{"formula": "MgPt5Ge", "sg": "P4/mmm, tetragonal", "xc": "r²SCAN", "hyperbolic bandwidth [eV]": 0.00}
{"formula": "ThIr3B2", "sg": "P6/mmm, hexagonal", "xc": "r²SCAN", "Ir quadrupolar coupling constant C_Q (absolute value) [MHz]": 201, "highest ν_NQR(Ir) [MHz]": 112, "principal component of the electric field gradient at the boron site [×10²¹ V/m²]": -0.36, "B quadrupolar coupling constant C_Q (absolute value) [MHz]": 0.350, "highest ν_NQR(B) [MHz]": 0.175}
{"formula": "Ag4GaAl8", "sg": "Pm", "xc": "r²SCAN", "elastic modulus c46 [GPa]": 11.1}
{"formula": "cubic LaPt2(111)/tetragonal Mo5Si3(101) interface", "xc": "r2SCAN+rVV10", "remark": "the work of separation and contact potential missed their lab checks", "work of separation per unit area [J m-2]": 2.95, "contact potential difference V_CPD [eV]": -1.39}
{"formula": "amorphous N57.14Si42.86", "case": "Co atom occupying a Si site, mean over sites", "xc": "HSE", "remark": "this method missed its lab check in oxides; a learned potential made the glass", "E_t − E_V, vertical transition 0 → -1 [eV]": 1.40, "vertical trap depth below the conduction band edge for q = 0 → -1 [eV]": 2.91, "E_t − E_V, vertical transition -1 → -2 [eV]": 2.42, "vertical trap depth below the conduction band edge for q = -1 → -2 [eV]": 1.79, "E_t − E_V, vertical transition -2 → -1 [eV]": 1.05, "vertical trap depth below the conduction band edge for q = -2 → -1 [eV]": 3.16}
{"formula": "Li3(TeO3)(OH)", "sg": "P21/m, monoclinic", "xc": "r2SCAN+rVV10 and r2SCAN", "hole polaron effective mass [m_e]": 11}
{"formula": "FeCo2Al3", "sg": "P4/mmm", "xc": "r2SCAN with spin–orbit coupling", "MAE density [MJ/m³]": -0.13, "magnetic anisotropy ΔE [meV per magnetic atom]": -0.019}
{"formula": "Hg(NO3)I (mercury(II) iodide nitrate)", "sg": "Pnma, orthorhombic", "xc": "r2SCAN+rVV10", "N quadrupolar coupling constant C_Q (absolute value) [MHz]": 0.111, "highest ν_NQR(N) [MHz]": 0.091}
{"formula": "orthorhombic lanthanum scandate", "sg": "Pnma, orthorhombic", "xc": "GW (G₀W₀@r2SCAN)", "calculated E_g (direct) [eV]": 6.43, "calculated E_g (with SOC) [eV]": 6.42, "calculated minimum direct band gap with spin-orbit coupling [eV]": 6.42, "experiment": "band gap = 6.0 eV (onset of optical conductivity)"}
{"formula": "cubic PbTiO3(100)/thortveitite-type In2Si2O7(110)", "xc": "r2SCAN+rVV10 with HSE06 band edges", "valence band discontinuity ΔE_v (positive if higher in PbTiO3) [eV]": 2.19, "conduction band discontinuity ΔE_c (positive if higher in PbTiO3) [eV]": 0.14}
{"formula": "ζ-Fe2N-type Mo2C(101)–CuAu(101) interface", "xc": "r2SCAN+rVV10", "interface separation energy [J m-2]": 2.76}
{"formula": "Ba4PdP", "sg": "P2/m, monoclinic", "xc": "r2SCAN+rVV10", "total magnetic moment per atom [μB per atom]": 0.00}